Computed values

| formula | symmetry | measured | method | remark | result |
|---|---|---|---|---|---|
| Cu₂SnTaTe₅ | P6₃mc, No. 186 | - | r2SCAN+rVV10 | the magnetic order is undecided | largest local moment 0.33 μ_B; saturation magnetization 0.00 T; abs(P(E_F)) 0.00 % |
| RbNaRuO₄ | P-6c2, No. 188 | - | r²SCAN | - | largest local moment 0.77 μ_B; saturation magnetization 0.00 T; ferromagnetic stabilization energy relative to the lowest competing magnetic order -146.2 meV per magnetic atom |
| Co₅Ge₃ | C2/c, No. 15 | - | r²SCAN | - | largest local moment 1.48 μ_B; saturation magnetization 0.00 T; abs(P(E_F)) 0.00 %; ferromagnetic stabilization energy relative to the lowest competing magnetic order -21 meV per magnetic atom |
| KMoO₂ | R-3m, No. 166 | - | HSE | - | largest local moment 1.66 μ_B; saturation magnetization 0.00 T; ferromagnetic stabilization energy relative to the lowest competing magnetic order -143 meV per magnetic atom |
| AgCo₂InTe₆ | P2₁, No. 4 | - | r2SCAN+rVV10 | - | largest local moment 1.18 μ_B; saturation magnetization 0.10 T; abs(P(E_F)) 97 %; ferromagnetic stabilization energy relative to the lowest competing magnetic order 12 meV per magnetic atom |
| Cu₂NiCl₆ | C2/m, No. 12 | - | r2SCAN+U | - | largest local moment 1.67 μ_B; saturation magnetization 0.00 T; ferromagnetic stabilization energy relative to the lowest competing magnetic order -1 meV per magnetic atom |
| NiPtGeO₅ | P2₁/c, No. 14 | - | r2SCAN+U | - | largest local moment 1.65 μ_B; saturation magnetization 0.00 T; ferromagnetic stabilization energy relative to the lowest competing magnetic order -2 meV per magnetic atom |
| Nb₄V₃Mn₁₁ | P-3m1, No. 164 | - | GGA-PBEsol | the magnetic order is undecided | largest local moment 0.34 μ_B; saturation magnetization 0.09 T; abs(P(E_F)) 3 %; ferromagnetic stabilization energy relative to the lowest competing magnetic order 1 meV per magnetic atom |
| Sn2C | P3m1 | - | r²SCAN | the magnetic order is undecided | largest local moment 0.20 μ_B; saturation magnetization 0.01 T; abs(P(E_F)) 2 % |
| Ag₄MnSO₃ | P-3m1, No. 164 | - | r2SCAN+rVV10 | the magnetic order is undecided | largest local moment 3.89 μ_B; saturation magnetization 0.00 T; abs(P(E_F)) 0.00 %; ferromagnetic stabilization energy relative to the lowest competing magnetic order -1 meV per magnetic atom |
| Rb₂Na₂InTi₄SbTe₈ | Cm, No. 8 | - | r²SCAN | the magnetic order is undecided | largest local moment 1.04 μ_B; saturation magnetization 0.09 T; abs(P(E_F)) 84 %; ferromagnetic stabilization energy relative to the lowest competing magnetic order 0.0 meV per magnetic atom |
| Li₅Ni₂Sc₂RuO₁₀ | C2, No. 5 | - | r2SCAN+U | - | largest local moment 1.67 μ_B; saturation magnetization 0.00 T; ferromagnetic stabilization energy relative to the lowest competing magnetic order -44.2 meV per magnetic atom |
| CuFeO2 | P41212 | CuFeO2 (delafossite, rhombohedral, R-3m): saturation moment per atom = 1.25 μB (powder, in a saturating field, 8 K, pulsed-field magnetization); CuFeO2 (R-3m): ordered moment = 4.4 μB (for Fe, by neutron diffraction) | HSE | - | largest local moment 3.75 μ_B; saturation magnetization 0.00 T; ferromagnetic stabilization energy relative to the lowest competing magnetic order -245 meV per magnetic atom |
| LuFeSi₂ | Cmcm, No. 63 | - | r²SCAN | - | largest local moment 2.55 μ_B; saturation magnetization 0.00 T; abs(P(E_F)) 0.00 %; ferromagnetic stabilization energy relative to the lowest competing magnetic order -10 meV per magnetic atom |
| nickel chromate | Cmcm, No. 63 | - | r²SCAN | - | largest local moment 1.57 μ_B; saturation magnetization 0.00 T; ferromagnetic stabilization energy relative to the lowest competing magnetic order -15 meV per magnetic atom |
| Y₂Fe₃Ir | P6₃/mmc, No. 194 | - | r²SCAN | - | largest local moment 2.83 μ_B; saturation magnetization 0.77 T; abs(P(E_F)) 24 %; ferromagnetic stabilization energy relative to the lowest competing magnetic order 52.1 meV per magnetic atom |
| V₂OS₂ | I4/mmm, No. 139 | - | r2SCAN+D4 | - | largest local moment 1.24 μ_B; saturation magnetization 0.00 T; abs(P(E_F)) 0.00 %; ferromagnetic stabilization energy relative to the lowest competing magnetic order -29 meV per magnetic atom |
| Co3In7 | Im-3m | - | r²SCAN | - | largest local moment 1.45 μ_B; saturation magnetization 0.00 T; abs(P(E_F)) 0.00 %; ferromagnetic stabilization energy relative to the lowest competing magnetic order -53 meV per magnetic atom |
| Tl₂YOsO₇ | Cmmm, No. 65 | - | r²SCAN | - | largest local moment 1.05 μ_B; saturation magnetization 0.00 T |
| Sr4Y4Mn2Fe3Zr3O24 | Cc | - | r²SCAN | - | largest local moment 3.86 μ_B; saturation magnetization 0.00 T; ferromagnetic stabilization energy relative to the lowest competing magnetic order -81 meV per magnetic atom |
| blue vitriol (CuSO₄·5H₂O) | - | - | r2SCAN+rVV10 | the magnetic order is undecided | largest local moment 0.77 μ_B; saturation magnetization 0.07 T; ferromagnetic stabilization energy relative to the lowest competing magnetic order 0.0 meV per magnetic atom |
| NiZrN2 | P3m1 | - | r²SCAN | - | largest local moment 0.46 μ_B; saturation magnetization 0.01 T; abs(P(E_F)) 20 % |
| Re₂MnB₂ | P-3m1, No. 164 | - | r²SCAN | - | largest local moment 3.41 μ_B; saturation magnetization 0.00 T; abs(P(E_F)) 0.00 %; ferromagnetic stabilization energy relative to the lowest competing magnetic order -48 meV per magnetic atom |
| Nb4VSe8 | P63/mmc | - | r2SCAN+rVV10 | the magnetic order is undecided | largest local moment 1.87 μ_B; saturation magnetization 0.00 T; abs(P(E_F)) 0.00 %; ferromagnetic stabilization energy relative to the lowest competing magnetic order -0.9 meV per magnetic atom |
| YScMnNiIr | P21/m | - | r²SCAN | - | largest local moment 3.76 μ_B; saturation magnetization 0.00 T; abs(P(E_F)) 0.00 %; ferromagnetic stabilization energy relative to the lowest competing magnetic order -83 meV per magnetic atom |
| MnVO₄ | Imma, No. 74 | - | r2SCAN+U | - | largest local moment 3.28 μ_B; saturation magnetization 0.00 T; ferromagnetic stabilization energy relative to the lowest competing magnetic order -36 meV per magnetic atom |
| Cr7Ge | I4/mmm | - | r²SCAN | - | largest local moment 2.77 μ_B; saturation magnetization 0.22 T; abs(P(E_F)) 94 % |
| Ba₄CuN₃ | P2/m, No. 10 | - | r²SCAN | - | largest local moment 0.23 μ_B; saturation magnetization 0.01 T; abs(P(E_F)) 12 %; ferromagnetic stabilization energy relative to the lowest competing magnetic order -51 meV per magnetic atom |
| TiFe₂ | P6₃/mmc, No. 194 | - | r²SCAN | - | largest local moment 2.52 μ_B; saturation magnetization 1.00 T; abs(P(E_F)) 4 % |
| Ba4CaGe | P21/m | - | r²SCAN | - | largest local moment 0.08 μ_B; saturation magnetization 0.00 T; abs(P(E_F)) 0.00 % |
| BiCoGaO₆ | P6₃22, No. 182 | - | r2SCAN+U+rVV10 | - | largest local moment 0.92 μ_B; saturation magnetization 0.00 T; abs(P(E_F)) 0.00 %; ferromagnetic stabilization energy relative to the lowest competing magnetic order -5 meV per magnetic atom |
| CoNi₂P | C2, No. 5 | - | r2SCAN+rVV10 | the magnetic order is undecided | largest local moment 1.81 μ_B; saturation magnetization 0.31 T; abs(P(E_F)) 14 %; ferromagnetic stabilization energy relative to the lowest competing magnetic order 0.0 meV per magnetic atom |